{"formula": "beta-carborundum", "xc": "r2SCAN+rVV10", "formation energy per atom [eV atom⁻¹]": -0.32, "experimental value": "formation enthalpy -0.338 eV/atom (cubic, beta, 298.15 K)"}
{"formula": "Cs2CrO4", "sg": "Pnma", "xc": "r2SCAN+D4", "formation energy per atom [eV atom⁻¹]": -2.19, "experimental value": "formation enthalpy -341.57 kcal/mol (298 K)"}
{"formula": "ZrAu2 intermetallic", "sg": "I4/mmm", "xc": "rev-vdW-DF2", "formation energy per atom [eV atom⁻¹]": -0.64}
{"formula": "demicheleite-(I) (BiSI)", "sg": "Pnma", "xc": "BEEF-vdW", "formation energy per atom [eV atom⁻¹]": -0.43, "experimental value": "formation enthalpy -116.3 kJ/mol (powder, 298 K, decomposition pressure measurements)"}